[PBE] ZrMoN2(11-20) in P-6m2, 6.0 Å thick film: E_surf = 1.6 J/m^2
[PBEsol] MnFeB2 in Pmn21: DOS near EF (about ±0.2 eV) = 0.544 states/eV per atom, near-EF spin polarization = -51.41 %, arithmetic mean of the Voigt and Reuss shear moduli = 176.1 GPa, VRH-averaged elastic modulus E = 441.9 GPa, maximum local spin moment = 1.614 μ_B
[r2SCAN+D3(BJ)] B2 cesium bromide(110), 15.0 Å thick film: ionisation energy = 5.5 eV [expt.: CsBr (Pm-3m): ionisation energy = 7.29 eV (photoelectric threshold)]
[PBE] TiCoNiAl(110) in P4mm, 4.2 Å thick film: work function Φ = 4.4 eV
[PBEsol] orthorhombic magnesium silicon nitride(100), 10.6 Å thick film: E_surf = 2.0 J/m^2
[LDA] ZrO2 in P42/nmc, Nb substituting for Zr, 1 in 8: total spin magnetic moment of the cell = 0.985 μ_B
[PET-OMat-S (machine-learned potential)] Sc2TaNbRu4Si4 in Pm: arithmetic mean of the Voigt and Reuss shear moduli = 80.68 GPa, VRH-averaged elastic modulus E = 212.0 GPa, max. Γ phonon freq. (computed cell) = 408.8 cm^-1, mixing enthalpy with respect to Pmn21 ScTaRu2Si2 and Pmn21 ScNbRu2Si2 = -0.615 meV atom⁻¹, Voigt-Reuss-Hill Poisson ratio ν_VRH = 0.314, vL (polycrystal) = 6.145 km s⁻¹
[vdW-DF-cx] WNiSi in Amm2, Au substituting for Ni (next to 6 Si), 8.33% Au: DOS near EF (about ±0.4 eV) = 0.603 states/eV per atom
[SevenNet-l3i5 (machine-learned potential)] hcp Li in P63/mmc, Ga substituting for Li, 1 in 36: substitution energy = -0.8 eV
[HSE06@PBE] In3Ga3Se4Te2 in Cm: computed minimum vertical band gap = 0.966 eV
[revPBE] Li2ScAg2(110) in C2/m, 10.4 Å thick film (remark: doubtful: it includes the strain energy of another functional's geometry): E_surf = 0.8 J/m^2
[PBEsol] ordered TiGe0.5Si1.5(100) in C2, 8.5 Å thick film: DOS near EF (about ±0.2 eV) = 0.492 states/eV per atom
[PBE] Heusler VNi2Sn in Fm-3m (remark: doubtful): DOS near EF (about ±0.4 eV) = 1.187 states/eV per atom
[vdW-DF] zincblende aluminum arsenide(110), 6.0 Å thick film: electron affinity (EA) = 4.6 eV [expt.: AlAs (zincblende, F-43m): electron affinity = 3.51 eV (298 K)]
[HSE06@PBE] Ge2BiSbTe5(010) in Cm, 6.2 Å thick film (remark: doubtful: differences from other cells or methods may come from unequal k-meshes, smearings or other settings): electron affinity (EA) = 3.7 eV
[PBEsol] Y3LuO6 in R3: arithmetic mean of the Voigt and Reuss shear moduli = 66.47 GPa, VRH-averaged elastic modulus E = 173.8 GPa, max. Γ phonon freq. (computed cell) = 585.8 cm^-1, mixing enthalpy with respect to R-3c Y2O3 and R-3c Lu2O3 = 0.357 meV atom⁻¹, Voigt-Reuss-Hill Poisson ratio ν_VRH = 0.307, vL (polycrystal) = 6.132 km s⁻¹
[r2SCAN] delta-TiH2 in Fm-3m, neutral Ti vacancy, 48-atom cell: DOS near EF (about ±0.4 eV) = 0.406 states/eV per atom
[HSE06] SnGeSi4N8 in Pm: computed largest spacing between adjacent energy levels near the Fermi level = 4.103 eV, computed energy gap between occupied and unoccupied states = 4.103 eV
[PBE+D3(BJ)] ZnPbNP(11-20) in P3m1, 5.7 Å thick film: work function Φ = 5.2 eV
[PBE+D3] Al6As5P(010) in Cm, 12.1 Å thick film: electron affinity (EA) = 4.3 eV
[GLLB-SC] cuprite dicopper oxide: computed energy gap = 1.2 eV [expt.: band gap = 2.1 eV (direct)]
[HSE06] In3PAs2(11-20) in P3m1, 4.3 Å thick film: computed minimum vertical band gap = 2.354 eV [expt.: bulk In3PAs2 (alloy, F-43m): band gap = 0.7 eV (0 K, transmission edge and photoluminescence)]
[PBEsol] HfPdSi in Pnma: lattice parameter a = 6.519 Å, lattice parameter b = 3.853 Å, unit cell dimension c = 7.517 Å, theoretical density = 11.01 g/cm³, mean nearest-neighbor separation = 2.548 Å, minimum interatomic distance = 2.465 Å [expt.: a = 6.57, b = 3.874, c = 7.565 Å (diffraction, on the paper's own axes)]
[PBE] gudmundite (FeSbS), (010) surface plane, 8.8 Å thick film (remark: doubtful: it includes the strain energy of another functional's geometry): E_surf = 0.9 J/m^2
[PBEsol] AlCu in P4/mmm, Fe substitutional on Cu (FeCu), doped at 1 in 16, biaxially strained by +1.5% in the (001) plane: DOS near EF (about ±0.4 eV) = 0.274 states/eV per atom
[GFN1-xTB (tight binding)] In3Ga3Al2P8 in C2: arithmetic mean of the Voigt and Reuss shear moduli = 33.84 GPa, VRH-averaged elastic modulus E = 87.65 GPa, max. Γ phonon freq. (computed cell) = 402.6 cm^-1
[PBE] BaMn2P2 in I4/mmm, (101) surface, 7.2 Å film: DOS near EF (about ±0.2 eV) = 0.754 states/eV per atom, near-EF spin polarization = -49.03 %, maximum local spin moment = 3.232 μ_B
[PBEsol] KScO2 in R-3m, Hf substituting for Sc, 25% Hf: lattice parameter a = 3.206 Å, unit cell dimension c = 18.21 Å, average nearest-neighbor distance at the 6-coordinate dopant site = 2.122 Å, relative change in volume per atom = 0.829 %
[PET-OMat-S (machine-learned potential)] LiCrSSe(11-20) in R3m, 7.2 Å thick film: E_surf = 0.7 J/m^2
[SevenNet-0+D3(BJ) (machine-learned potential)] Sb2Te3 in R-3m: ΔHf = -0.1 eV atom⁻¹ [expt.: formation enthalpy = -0.117 eV/atom (rhombohedral, 298 K)]
[PBE] half-Heusler ZrPdSn(110), 6.7 Å thick film: work function Φ = 4.1 eV
[MS2] B4N3As in Pmm2, Ge substitutional on B (GeB) (next to 4 N), 25% Ge substitution: DOS near EF (about ±0.4 eV) = 0.109 states/eV per atom